First-principles data

Calculations on ordered Cd0.75Zn0.25Se [No. 215] with SevenNet-0 (machine-learned potential) yield a longitudinal speed of sound in a polycrystal of 3.491 km/s, a transverse speed of sound in a polycrystal of 1.600 km/s and an elastic Debye temperature of 176.2 K. With PBE, we obtain for Bi1 Li1 [No. 123] a density of states within about 0.2 eV of the Fermi level of 0.321 states/eV per atom and a mean Fermi velocity of 13.15 10⁵ m/s. Calculations on a two-dimensional structure of Mo1 S1 Se1 (ε_biax = +1% in plane) with vdW-DF-cx (remark: doubtful) yield an ionization energy of 5.32 eV. With PET-OMAD-S (machine-learned potential), we obtain for Ge1 Si3 Ta1 Ti3 [No. 6] a lowest optical phonon at the zone centre (negative if imaginary) of 122.2 cm⁻¹. With PET-OMat-S (machine-learned potential), we obtain for Ru3 Si1 [No. 225] a lowest optical phonon at the zone centre (negative if imaginary) of 138.7 cm⁻¹. With PBE+D3(BJ), we obtain for CdIn2SnO6 [P-6m2] a density of 6.552 g/cm³, a mean distance to the nearest neighbour of 2.092 Å, a lattice constant a of 3.589 Å, a lattice constant c of 12.65 Å and a mean distance from the Sn site to its 2 nearest neighbours of 1.998 Å. Calculations on SnSi2O6 [C2] (-2.4% biaxial strain in the (001) plane) with PBE yield a mean electron effective mass of 0.57 m_e. With PBEsol, we obtain for Si2 Sn2 Sr1 [No. 164] (remark: doubtful) a Drude plasma energy (in the basal plane) of 4.659 eV, a Drude plasma energy (along c) of 2.351 eV and a resistivity times mean free path, ρλ (along c) of 59.78 10⁻¹⁶ Ω m². With r2SCAN, we obtain for WC-type MoN [P-6m2] a density of states within about 0.2 eV of the Fermi level of 0.536 states/eV per atom and a mean Fermi velocity of 6.399 10⁵ m/s. Calculations on Ti2InC MAX phase ((11-20) biaxial strain, ε = +0.75%) with PBEsol yield a density of states within about 0.2 eV of the Fermi level of 0.311 states/eV per atom, an energy relative to the unstrained cell of 1.484 meV/atom and a mean in-plane stress, positive in tension of 2.284 GPa. Calculations on F12 Fe3 Mg1 Na4 [No. 229] with r2SCAN yield a largest spin moment on one atom of 3.710 μB. Calculations on RuNi2Ge [Fm-3m] with MS2 yield a volume of 12.0 Å³/atom. Calculations on a two-dimensional structure of Bi1 In1 Se3 with HSE06+D4 (remark: doubtful) yield an electron affinity of 4.36 eV. With rev-vdW-DF2, we obtain for ReSTe [Pm] a density of 8.902 g/cm³, a mean distance to the nearest neighbour of 2.496 Å, a lattice constant a of 6.079 Å, a lattice constant b of 3.197 Å, a lattice constant c of 13.28 Å and a β of the conventional cell of 90.08 °. With PBEsol, we obtain for ordered Cd0.5Zn0.5Se [No. 8] ((001) biaxial strain, ε = -1.6%) a longest distance from Se to its first shell of neighbours of 2.636 Å and a strain normal to the (001) plane of 1.712 %. Experimentally, LaP (Fm-3m) has a volume of 27.18 Å³/atom (diffraction). Calculations on rock salt LaP [No. 225] with MACE-MPA-0 (machine-learned potential) yield a volume of 27.8 Å³/atom. Calculations on zeta′-Au5Sn with PET-MAD-S 1.6 (machine-learned potential) yield an elastic constant C44 of 19.52 GPa. Calculations on a two-dimensional structure of Br1 Li1 (ε_biax = +0.8% in plane) with PBEsol yield a mean distance to the nearest neighbour of 2.532 Å, a height between the outermost atoms of 3.055 Å, a shortest distance from Li to its first shell of neighbours of 2.532 Å and a longest distance from Li to its first shell of neighbours of 2.595 Å. With PBEsol, we obtain for Co1 Fe2 Ni1 [No. 10] (+1% uniaxial deformation along [010]) a volume of 10.9 Å³/atom. With PBEsol, we obtain for Co2 Pt1 Si4 Zr1 [No. 6] (under 8 GPa) a lattice constant a of 4.224 Å, a lattice constant b of 4.047 Å, a lattice constant c of 6.109 Å, a density of 8.218 g/cm³ and a mean distance to the nearest neighbour of 2.303 Å. With HSE06@PBE, we obtain for N11 Si6 Y3 [No. 100] (under 3 GPa) a calculated band gap of 4.45 eV. In experiments on Pt1 Te2 (P-3m1), the plasma energy is 3.43 eV (in the basal plane, 10 K, Drude-Lorentz fit to infrared conductivity) and the plasma energy is 3.43 eV (in the basal plane, at 10 K, from infrared reflectivity, on a single crystal). Calculations on Pt1 Te2 [No. 164] with PBE+D3(BJ) yield a density of states within about 0.2 eV of the Fermi level of 0.420 states/eV per atom, a mean Fermi velocity of 5.906 10⁵ m/s, a Drude plasma energy (mean over directions) of 5.013 eV, a Drude plasma energy (in the basal plane) of 5.205 eV, a Drude plasma energy (along c) of 4.607 eV and a resistivity times mean free path, ρλ (mean over directions) of 15.29 10⁻¹⁶ Ω m². In the lab, As1 Ga1 (F-43m) shows a band gap of 1.35 eV (ZnS type, 298 K). Calculations on As1 Ga1 with HSE06@PBE yield a calculated band gap of 1.26 eV. Calculations on C1 Nb2 [No. 164] (+1.5% uniaxial deformation along [11-20]) with PBE yield a density of states within about 0.2 eV of the Fermi level of 0.439 states/eV per atom, an energy relative to the unstrained cell of 1.220 meV/atom and a uniaxial stress, positive in tension of 2.776 GPa.